NaAg3HfSe4 [P-43m, No. 215]
functional: PET-OMAD-S (machine-learned potential)
volume per atom: 26.9 Å³/atom

CdZn2In2O6 [R3m, No. 160]
functional: hybrid DFT (HSE06)
volume per atom: 13.5 Å³/atom

Ba2Nb2O7 [C2/m, No. 12]
functional: DFT (r2SCAN)
volume per atom: 20.4 Å³/atom

barium pernitride (BaN2) [I4/mmm, No. 139]
functional: vdW-DF-C09
volume per atom: 17.7 Å³/atom
measured: BaN2 (C2/c): volume = 18.37 Å³/atom (295 K, diffraction)

GeSi6C [P-42m]
functional: DFT (LDA)
volume per atom: 17.1 Å³/atom

BSi2As [I-42d]
functional: DFT-PBEsol
volume per atom: 16.2 Å³/atom

YIn2AlN4 [I-4, No. 82]
functional: DFT (LDA)
volume per atom: 14.1 Å³/atom

HfGaAl2 [P4/mmm, No. 123]
functional: hybrid DFT (HSE06)
volume per atom: 16.9 Å³/atom

La2RuPtSi6 [Amm2, No. 38]
functional: DFT-PBEsol
volume per atom: 17.8 Å³/atom

TiMo [Imma, No. 74]
functional: MACE-MPA-0 (machine-learned potential)
volume per atom: 16.0 Å³/atom

Sr2CuZn [R3m, No. 160], [11-20] axis strained uniaxially by +3.6%
functional: AM05
remark: doubtful
volume per atom: 31.1 Å³/atom

VAl2W3 [P4/mmm]
functional: AM05
volume per atom: 14.7 Å³/atom

Sc4PAsBi2 [P2/m, No. 10], under 1 GPa
functional: hybrid DFT (HSE06)
volume per atom: 22.7 Å³/atom

NiPt3Al8 [Pm-3m, No. 221]
functional: HISS
volume per atom: 16.5 Å³/atom

ScAgCuZn [F-43m, No. 216]
functional: DFT (r2SCAN)
volume per atom: 16.0 Å³/atom

K2TiRuO6 [Fm-3m]
functional: WC
volume per atom: 11.6 Å³/atom

AgCuF6 [R-3], +1.2% biaxial strain in the (11-20) plane
functional: DFT-PBEsol
volume per atom: 13.7 Å³/atom

Pb3CdTe4 [C2/m, No. 12]
functional: GFN1-xTB (tight binding)
volume per atom: 29.8 Å³/atom

Si3Ge5 [Amm2]
functional: DFT-PBEsol
volume per atom: 21.6 Å³/atom

Cu2ZnSiSe2Te2 [Fmm2, No. 42], [001] axis strained uniaxially by -1%
functional: hybrid DFT (HSE06)
volume per atom: 24.1 Å³/atom

PdNiGe [P4/nmm, No. 129], +0.75% biaxial strain parallel to (110)
functional: DFT-PBEsol
volume per atom: 13.4 Å³/atom

Rh2AgGe [P4/mmm, No. 123]
functional: DFT-PBEsol
volume per atom: 14.4 Å³/atom

TaNbCo4Al6 [I4/mmm, No. 139]
functional: r2SCAN+SOC
volume per atom: 13.0 Å³/atom

La2Ru4ZnSn3 [P-4m2, No. 115]
functional: PET-OMat-S (machine-learned potential)
volume per atom: 21.7 Å³/atom